Simulation summary

A-type Gd2O3, arsenic substituting for oxygen (4-fold site), 1 in 18 by HISS -> computed widest gap near the Fermi level 2.086 eV, computed gap between filled and empty levels 1.619 eV, net spin moment of the cell 85 μB, largest spin moment on one atom 6.963 μB [experiment: undoped Gd2O3 (Ia-3): band gap 5.4 eV (at an unstated temperature)]
2H-WTe2, titanium substituting for tungsten, 25% Ti by LDA+U -> computed gap between filled and empty levels 0.000 eV
Al1 Na1 P2 S6 in Fdd2, #43, neutral vacant aluminum site, 40-atom cell by r²SCAN -> net spin moment of the cell 1 μB, largest spin moment on one atom 0.168 μB
Au2 Mg1 Y1 Zn2 in P-3m1, #164, (11-20) slab, 8.9 Å film by HSEsol -> density of states within about 0.2 eV of the Fermi level 0.405 states/eV per atom
Al3 Nb1 Rh2 in P4/mmm, #123, (110) slab, 6.2 Å film by MS-PBEl -> density of states within about 0.2 eV of the Fermi level 0.700 states/eV per atom
Sc1 Zr8 in I4/mmm, #139 by PBEsol -> bulk modulus 90 GPa
Mo1 Ni3 Pt3 in P63/m, #176 by r²SCAN -> formation energy -0.10 eV per atom
Co2 Fe1 Ni2 in R-3m, #166 by SevenNet-l3i5 (machine-learned potential) (remark: without LO-TO splitting) -> highest zone-center phonon frequency 370 cm⁻¹
Pt2 Rh1 Ti3 in P4/mmm, #123, (101) slab, 10.9 Å film by r²SCAN -> work function 4.36 eV
Bi1 In1 Se2 in R-3m, #166, (10-10) slab, 11.0 Å film by HISS+SOC -> computed band gap 0.23 eV
In1 Pt3 in P63/mmc, #194, (0001) slab, 4.6 Å film by HSE06 -> computed band gap 0.00 eV [experiment: bulk In1 Pt3 (Cu3Au type, Pm-3m): band gap 0 eV (a metal, no gap)]
In1 Mg3 O1 in Pm-3m, #221 by LDA -> volume 15.8 Å³ per atom
Cd1 Cu2 S1 Se3 Si1 in Cm, #8 by r²SCAN -> computed band gap 0.92 eV
Ba2 Ca4 Sr3 in C2/m, #12, neutral barium self-interstitial, 36-atom cell, from the pure elements by PET-OMAD-S (machine-learned potential) -> formation energy 1.49 eV
ordered InP0.5Sb0.5 in P21/m, #11, (001) slab, 10.8 Å film by r²SCAN -> work function 4.14 eV
Ba1 Mn1 P2 Se8 in P-3, #147, (10-10) slab, 10.5 Å film by HISS -> ionization potential 6.44 eV
ordered Cd0.6Hg0.4Se0.2Te0.8 in R3m, #160, (11-20) slab, 9.1 Å film by Stillinger-Weber (force field) -> surface energy 0.53 J/m²
In2AlGa3N6 in Pm by SCAN+rVV10 -> computed band gap 1.11 eV
As1 Cu5 Pt6 in Immm, #71, neutral platinum-on-copper antisite (site 1 of 3), 36-atom cell, from the pure elements by BEEF-vdW (remark: doubtful: it includes the strain energy of another functional's geometry) -> formation energy 0.45 eV
2H-WS2 in P63/mmc, #194, free-standing 2D crystal, 2 layers by r2SCAN+D3(BJ) -> mean distance to the nearest neighbour 2.406 Å, height between the outermost atoms 9.349 Å, mean spacing of the layers 6.225 Å
Hf3 Pt2 Sc1 in Pmc21, #26 by PBEsol -> bulk modulus 141 GPa
K2 O4 U1 in I4/mmm, #139 by MACE-MPA-0 (machine-learned potential) -> formation energy -2.82 eV per atom [experiment: formation enthalpy -1921 kJ/mol (298.15 K, National Bureau of Standards evaluation of thermochemical measurements)]
Ta3W13 in Amm2 by SCAN -> computed band gap 0.00 eV
KBaHgSb in F-43m, (110) surface, 14.4 Å film by r2SCAN+rVV10 -> surface energy 0.49 J/m²
Co2 Ta1 in Fd-3m, #227, rhenium substituting for tantalum, 1 in 8 by LDA (remark: doubtful: it includes the strain energy of another functional's geometry) -> substitution energy 0.52 eV
Ge1 Hf2 Sb1 in P63/mmc, #194, tin substituting for germanium, 1 in 8 by HISS -> density of states within about 0.4 eV of the Fermi level 0.362 states/eV per atom
beta-Mg2Si, nickel substituting for magnesium, 1 in 16 by GAM (remark: doubtful) -> net spin moment of the cell 0.296 μB, largest spin moment on one atom 0.117 μB
antiperovskite Co3ZnC by PBEsol -> density of states within about 0.4 eV of the Fermi level 0.978 states/eV per atom, spin polarisation near the Fermi level -28.43 %, largest spin moment on one atom 0.366 μB
Pd7AlGe2 in I4/mmm by HSE06 -> computed band gap 0.00 eV
Ga6 Rh1 Sr1 in P4/mmm, #123, neutral vacant gallium site (9-fold site), 32-atom cell, from the pure elements by PBEsol -> formation energy 1.75 eV
Ba3 O1 in Cmme, #67, (110) slab, 9.0 Å film by PBEsol -> computed band gap 0.00 eV
Fe1 Ni6 Pt2 in C2/m, #12, (001) slab, 14.4 Å film by HSE06 (remark: doubtful: the cells may be in different spin or electronic states, so their differences needn't come from the stated change) -> net magnetic moment 1.02 μB per atom